DFT results

| formula | space group | theory | remark | result | experiment |
|---|---|---|---|---|---|
| PdGaO$_{2}$ | No. 166 | PBE | - | atomic volume 11.7 Å^3/atom | - |
| AgI | No. 194 | HSE06 | - | calculated min. direct gap 2.09 eV | AgI (P63mc): band gap = 2.8 eV |
| Ca$_{3}$La$_{2}$YO$_{3}$(BO$_{3}$)$_{3}$ | No. 5 | r²SCAN | - | ρ 4.27 g/cm^3; atomization energy per atom 6.68 eV atom⁻¹ | - |
| famatinite-type In$_{0.25}$Ga$_{0.75}$P | - | r²SCAN, of the electrons alone, at long wavelengths | - | index of refraction 3.087; optical birefringence 0.006 | - |
| HfSnO4 | P21212 | a calculation of effective masses (r²SCAN on HSE06's structure, without spin-orbit coupling) | - | direction-averaged hole mass 5.07 mₑ; conduction-band density of states effective mass 0.40 mₑ; electron effective mass in the lightest direction 0.40 mₑ; heaviest principal electron mass 0.42 mₑ; energy of the next band above the CBM at the same k-point, relative to the CBM 1.73 eV; hole DOS mass 8.80 mₑ | - |
| YRh$_{6}$Ge$_{4}$ | No. 187 | r²SCAN | - | formation energy per atom -0.78 eV atom⁻¹ | - |
| antifluorite Be$_{2}$C | - | HSE06 | - | calculated energy gap 1.92 eV | - |
| rock-salt NiO | - | r²SCAN | - | ρ 6.88 g/cm^3; energy above the lowest-energy combination of other phases -98 meV/atom; atomization energy per atom 4.91 eV atom⁻¹ | density = 6.67 g/cm³ (cubic, 298 K), cohesive energy = 219 kcal/mol |
| TlNbOF$_{4}$ | No. 14 | HSE06, on the structure from r²SCAN+rVV10, of the electrons alone, at long wavelengths | - | HSE06 refractive index 1.696; HSE06 birefringence 0.068 | - |
| LiMnBi | P4/nmm | r²SCAN+rVV10 | - | calculated energy gap 0.50 eV | - |
| LaRuGe$_{3}$ | No. 107 | PBEsol | - | line resistivity at 8 nm linewidth and 300 K (square cross-section) 30.2 μΩ-cm | - |
| CsRb2LuF6 | Pc | r²SCAN | - | static ε$_{r}$ 7.9 | - |
| Ag$_{5}$HgSbO$_{6}$ | No. 163 | r²SCAN+rVV10 | - | atomic volume 14.3 Å^3/atom | - |
| NiGeS | No. 146 | r²SCAN | - | formation energy per atom -0.40 eV atom⁻¹ | - |
| YPd7As2 | I4/mmm | r²SCAN, from the optical spectrum | - | conduction-electron plasma energy 3.93 eV | - |
| Pd$_{5}$SnSi | No. 123 | r²SCAN | - | atomic volume 15.7 Å^3/atom | - |
| Zr$_{2}$IrN$_{2}$ | No. 139 | r²SCAN | the magnetic order is undecided | largest local moment 0.12 μB; spontaneous magnetization 0.03 T; modulus of the electron spin polarization P(E$_{F}$) 22 %; E(lowest non-FM order) − E(FM) 2 meV per magnetic atom | - |
| NaScSe2 | R-3m | derived from perturbation theory for the dielectric response (r²SCAN) | - | maximum refractive index n over all polarization directions 2.66; largest principal Born effective charge of Sc 4.40 e | - |
| NbOCl$_{2}$ | No. 31 | r²SCAN+rVV10 | - | atomic volume 20.1 Å^3/atom | - |
| TaGe$_{2}$ | No. 140 | r²SCAN+rVV10 | - | formation energy per atom 0.03 eV atom⁻¹ | - |
| Rb2SbF5 | Cmcm | r²SCAN | - | calculated energy gap 5.33 eV | - |
| BiCd$_{2}$O$_{2}$(AsO$_{4}$) | No. 36 | HSE06 | - | calculated min. direct gap 3.75 eV | - |
| Pt$_{7}$Al | No. 225 | linear response in PBEsol | - | electron-phonon coupling parameter λ$_{el}$-ph 0.46 | - |
| Al2SnI2 | I-4m2 | r²SCAN+rVV10 | - | atomic volume 35.0 Å^3/atom | - |
| NaLaTi2O6 | R3 | r²SCAN | - | net magnetic moment μ 0.00 Bohr magnetons per atom | - |
| Li$_{2}$PtN | No. 191 | r²SCAN+rVV10 | - | atomic volume 12.0 Å^3/atom | - |
| Hg$_{2}$UO$_{4}$ | No. 10 | r²SCAN+rVV10 | - | electron effective mass in the lightest direction 0.90 mₑ; heaviest principal electron mass 25.67 mₑ; conduction-band density of states effective mass 2.83 mₑ; energy of the next band above the CBM at the same k-point, relative to the CBM 0.16 eV; minimum interband spacing to the next-higher band over near-edge electron states 0.07 eV; lowest hole effective mass in any crystal direction 0.97 mₑ | - |
| KGeSiH | No. 164 | r²SCAN | - | atomic volume 20.5 Å^3/atom | - |
| PdCuZn | Cmmm | PBEsol | - | electron-phonon resistivity at 300 K along the direction of highest conductivity 3.10 μΩ-cm; ratio of the largest to the smallest principal resistivity 2.06; Ziman resistivity ρ$_{e}$-ph at T = 77 K 0.78 μΩ-cm; temperature coefficient of the phonon-limited resistivity at 300 K 0.35 % per K; electron momentum relaxation time at 300 K (Drude model) 22.7 fs; Drude plasma frequency ω$_{p}$ from PBEsol 6.96 eV | - |
| CsBiF$_{6}$ | No. 148 | r²SCAN+rVV10 | - | ρ 5.34 g/cm^3; energy above the lowest-energy combination of other phases -123 meV/atom; atomization energy per atom 3.53 eV atom⁻¹ | - |
| LaNiCuGe$_{2}$ | No. 119 | r²SCAN+rVV10 | - | atomic volume 17.5 Å^3/atom | - |
| YbTiN2 | R-3m | r²SCAN | - | ρ 9.17 g/cm^3; energy above the lowest-energy combination of other phases -59 meV/atom; atomization energy per atom 5.89 eV atom⁻¹; N(E$_{F}$) 0.37 per eV per atom | - |